Computed values

DFT-r2SCAN predicts that HgS3TeZn3 (space group P3m1) has a unit-cell parameter a of 4.027 Å, a c-axis lattice parameter of 13.28 Å, a crystallographic density Dx of 5.523 g/cm3 and a mean distance to the closest neighbouring atom of 2.405 Å. DFT-r2SCAN gives cadmium tin arsenide (space group P-4m2) a unit-cell parameter a of 4.276 Å, a c-axis lattice parameter of 6.203 Å, a crystallographic density Dx of 5.577 g/cm3 and a mean distance to the closest neighbouring atom of 2.639 Å. Experimentally, CdSnAs2 (chalcopyrite, I-42d) has a density of 5.72 g/cm³. DFT-r2SCAN gives AlBN2 (space group Pmc2_1) (at p = 6 GPa) a unit-cell parameter a of 2.802 Å, a unit cell dimension b of 4.973 Å, a c-axis lattice parameter of 4.523 Å, a crystallographic density Dx of 3.468 g/cm3, a mean distance to the closest neighbouring atom of 1.648 Å and a shortest Al–X distance (X in the first shell) of 1.823 Å. r2SCAN+D3(BJ) gives F6NS2Sb (space group C2/m) (at p = 3 GPa) a unit-cell parameter a of 9.318 Å, a unit cell dimension b of 6.038 Å, a crystallographic density Dx of 3.599 g/cm3, a mean distance to the closest neighbouring atom of 1.769 Å, a shortest F–X distance (X in the first shell) of 1.890 Å and a distance from fluorine to the furthest atom in its first coordination sphere of 1.891 Å. Experiment gives F6NS2Sb (C2/m) a = 9.74, b = 6.644, c = 5.334 Å (single crystal, 183.2 K, single-crystal X-ray diffraction, on the paper's own axes). DFT-r2SCAN gives Ge3Se6Sn2 (space group C2) a unit-cell parameter a of 6.923 Å, a unit cell dimension b of 12.10 Å, a c-axis lattice parameter of 7.056 Å, a crystallographic density Dx of 5.501 g/cm3, a mean distance to the closest neighbouring atom of 2.656 Å and a lattice parameter β (conventional cell) of 108.4 °. DFT-r2SCAN predicts that BeO (space group P63/m) has a unit-cell parameter a of 6.398 Å, a c-axis lattice parameter of 2.748 Å, a crystallographic density Dx of 2.558 g/cm3 and a mean distance to the closest neighbouring atom of 1.577 Å. Measurements on BeO (wurtzite, P63mc) find a density of 3.01 g/cm³ (X-ray density). DFT-r2SCAN predicts that CCuNb2 MAX phase has a unit-cell parameter a of 3.130 Å, a c-axis lattice parameter of 13.16 Å, a crystallographic density Dx of 7.770 g/cm3 and a mean distance to the closest neighbouring atom of 2.321 Å. In experiments on it, a = 3.153, c = 13.587 Å (powder, X-ray diffraction). DFT-r2SCAN predicts that ordered ZnS0.25Se0.75 (space group Cm) ((001) plane strained biaxially by -1%) has a unit-cell parameter a of 12.99 Å, a unit cell dimension b of 3.918 Å, a c-axis lattice parameter of 6.908 Å, a crystallographic density Dx of 5.079 g/cm3, a mean distance to the closest neighbouring atom of 2.385 Å and a shortest S–X distance (X in the first shell) of 2.328 Å. r2SCAN+D3(BJ) gives seleninyl fluoride (space group P2_1/m) (remark: doubtful) a unit-cell parameter a of 4.062 Å and a unit cell dimension b of 7.256 Å. DFT-r2SCAN predicts that CuMg2Pt5 (space group I4/mmm) has a unit-cell parameter a of 5.572 Å, a c-axis lattice parameter of 7.637 Å, a crystallographic density Dx of 15.23 g/cm3 and a mean distance to the closest neighbouring atom of 2.743 Å. DFT-HSE06 predicts that AuCl2Cs4H (space group P2/m) has a unit-cell parameter a of 8.638 Å, a unit cell dimension b of 4.967 Å, a c-axis lattice parameter of 8.633 Å, a crystallographic density Dx of 3.802 g/cm3, a mean distance to the closest neighbouring atom of 3.485 Å and a lattice parameter β (conventional cell) of 109.3 °. DFT-r2SCAN predicts that ordered GaP0.5As0.5 (space group P3m1) ((0001) plane strained biaxially by -1%) has a unit-cell parameter a of 3.877 Å, a c-axis lattice parameter of 6.485 Å, a crystallographic density Dx of 4.826 g/cm3, a mean distance to the closest neighbouring atom of 2.377 Å, a shortest P–X distance (X in the first shell) of 2.366 Å and a distance from phosphorus to the furthest atom in its first coordination sphere of 2.370 Å.